As measured, SiO2 (Cc) has a volume of 14.74 Å³/atom (diffraction). When SiO2 (No. 9) is calculated with non-SCC DFTB (tight binding), the volume is 14.3 Å3/atom.
When the (110) face of ThSi2-type BaGe2 (No. 141) (8.3 Å slab) is calculated with PBEsol, the density of states within about 0.2 eV of the Fermi energy is 0.428 states/eV per atom.
When the (100) face of monoclinic AlNbO4 (11.7 Å slab) is calculated with PBE, the specific surface energy is 1.34 J/m².
When CoCu (No. 187) is calculated with PBEsol, the elastic constant C12 is 176.7 GPa, the elastic constant C13 is 102.4 GPa, the elastic constant C33 is 330.6 GPa, the elastic constant C44 is 52.95 GPa and the max. atomic spin moment m_s is 1.532 μB.
When Mg2CaCl6 (No. 12) is calculated with r2SCAN+D3(BJ), the ΔE_f is -2.37 eV/atom.
We ran PBE on the (11-20) face of Cr3Te2Se (No. 187) (7.6 Å slab) and found that its total magnetic moment per atom is 2.00 μB per atom.
We ran RPBE on the (11-20) face of ordered Hg0.5Zn0.5S0.5Se0.5 (No. 156) (4.0 Å slab) and found that its E_vac − E_VBM is 5.70 eV.
We ran MACE-MPA-0+D3(BJ) (machine-learned potential) on SbAsNb2O8 (No. 6) and found that its volume is 15.5 Å3/atom.